With LDA, we obtain for VTaO5 (P-1) (remark: doubtful: it includes the strain energy of another functional's geometry) an enthalpy of formation of -2.89 eV/atom.
With PBEsol, we obtain for orthorhombic ZnSiN2 (Pna21) (+1.8% shear strain between [001] and [100]) an E_strained − E_unstrained of 0.984 meV/atom and a τ_shear of 1.708 GPa.
With rVV10, we obtain for Bi2Br4ICl (Cm) a Voigt–Reuss–Hill shear modulus of 5.97 GPa, a Hill-averaged Young's modulus of 15.63 GPa and a VRH Poisson's ratio of 0.308.
Calculations on CuSi (Immm) with PBEsol (remark: without LO-TO splitting) yield a maximum zone-center phonon frequency (no LO-TO splitting) of 417 1/cm.
Calculations on MnNb2Zr (Immm) with MACE-MPA-0 (machine-learned potential) yield an atomic volume of 17.2 Å³/atom.
Calculations on MgBe3S3Se (P3m1) with PBEsol yield a direction-averaged hole mass m_h (harmonic mean) of 0.569 m_0, a Voigt–Reuss–Hill shear modulus of 37.36 GPa, a Hill-averaged Young's modulus of 96.74 GPa, an elastic constant C11 of 135.3 GPa and an elastic constant C12 of 49.29 GPa.
With r2SCAN, we obtain for Sc2ZnGeO6 (R3) a unit-cell parameter a of 5.185 angstrom, a c-axis length of 13.89 angstrom, a density of 4.988 g cm⁻³, a mean nearest-neighbour distance of 1.949 angstrom, a minimum first-shell coordination distance d_min of Sc of 2.058 angstrom and a distance from Sc to its farthest first-shell neighbor of 2.169 angstrom.
Calculations on SrLa (P4/nmm) with PBEsol yield an electrical resistivity at 300 K of 86.7 micro-ohm cm.
With PBEsol, we obtain for BaGe2 (barium digermanide) (R-3m) (remark: doubtful) an electrical resistivity at 300 K of 49.2 micro-ohm cm.
Calculations on TiZrCSe (P-6m2) with MACE-MPA-0 (machine-learned potential) yield an atomic volume of 15.1 Å³/atom.
Calculations on thortveitite (Sc2Si2O7) (C2/m) (+0.5% uniaxial strain along [001]) with PBEsol (remark: without LO-TO splitting) yield a maximum zone-center phonon frequency (no LO-TO splitting) of 1127 1/cm.
With HSE06, we obtain for GaCuLu (P63/mmc) an electronic density of states near the Fermi level (within about 0.2 eV) of 0.361 states/eV per atom, a Voigt–Reuss–Hill shear modulus of 57.01 GPa, a Hill-averaged Young's modulus of 140.0 GPa, a VRH Poisson's ratio of 0.228, a polycrystalline longitudinal sound velocity of 4.185 km s⁻¹ and a S-wave velocity of the polycrystalline material of 2.484 km s⁻¹.
Calculations on Sn2CGe (P-4m2) with PET-OMat-S (machine-learned potential) yield an enthalpy of formation of 0.58 eV/atom.
With r2SCAN, we obtain for OsCs2O2F4 (C2/m) a minimum first-shell coordination distance d_min of O of 1.737 angstrom and a distance from O to its farthest first-shell neighbor of 1.737 angstrom.
Calculations on ordered VSi0.75Ge0.25 (R3) with PBEsol yield a bulk elastic modulus of 186 GPa.
With AM05, we obtain for InNbO4 (indium orthoniobate) (I-4m2) a computed band gap of 1.97 eV.
Calculations on HgZn5S4Te2 (R3) (+3% shear strain between [11-20] and [0001]) with r2SCAN yield an E_strained − E_unstrained of 1.458 meV/atom and a τ_shear of 0.663 GPa.
Calculations on Au2N2C2SO (Pm) ((001)-plane biaxial strain: +1%) with HSE06+D3 yield an atomic volume of 19.4 Å³/atom.
With mBEEF, we obtain for MnRuPdAl (F-43m) (on the lattice of MnRuNiAl) a net magnetization of 1.02 μ_B/atom.
Calculations on Zn2AuRu (P4/mmm) with HSE06 yield a bulk elastic modulus of 168 GPa.
With PBEsol, we obtain for L10 manganese aluminum ((110)-plane biaxial strain: -1.6%) (remark: without LO-TO splitting) a maximum zone-center phonon frequency (no LO-TO splitting) of 357 1/cm.
Calculations on KRbNaAs (F-43m) with PET-MAD-S 1.6 (machine-learned potential) (remark: without LO-TO splitting) yield a maximum zone-center phonon frequency (no LO-TO splitting) of 127 1/cm.
With PBEsol, we obtain for AlB2N2P (I-4m2) a lowest zone-center optical phonon frequency (negative if imaginary) of 276.9 1/cm.
Calculations on Hf2N2S (P-3m1) with OFR2 yield an atomic volume of 14.0 Å³/atom.
Calculations on WRu3Si4 (R3) (+1.5% shear strain between [11-20] and [1-100]) with PET-MAD-S 1.6 (machine-learned potential) (remark: without LO-TO splitting) yield a maximum zone-center phonon frequency (no LO-TO splitting) of 418 1/cm.
With HSE06, we obtain for CdAuCs2I (P4/nmm) (under 2 GPa pressure) a lowest zone-center optical phonon frequency (negative if imaginary) of 11.42 1/cm.
With LDA, we obtain for MgGe2 (R-3m) an electronic density of states near the Fermi level (within about 0.2 eV) of 0.261 states/eV per atom and a Fermi velocity averaged over the Fermi surface of 8.014 10⁵ m/s.
With vdW-DF-cx, we obtain for ordered In0.5Ga0.5P (R-3m) a computed band gap of 0.00 eV. In the lab, In0.5Ga0.5P (alloy, F-43m) shows a band gap of 1.9 eV (295 K).
With r2SCAN, we obtain for ordered In0.8Al0.2N (Imm2) (uniaxial strain ε = +2.4% along [010]) an atomic volume of 14.5 Å³/atom.
With optPBE-vdW, we obtain for AuCs3Br2 (Immm) a computed band gap of 3.29 eV.
With r2SCAN, we obtain for KBrF2 (P63/mmc) (using the RbBrF2 cell parameters) a mean nearest-neighbour distance of 2.197 angstrom and an average of the 6 shortest interatomic distances from the K site of 2.826 angstrom.
Calculations on CdCN2 (R-3m) with r2SCAN yield a lowest zone-center optical phonon frequency (negative if imaginary) of 197.2 1/cm and a lattice thermal conductivity κ_⊥ (normal to c) at 300 K of 6.542 W/m-K.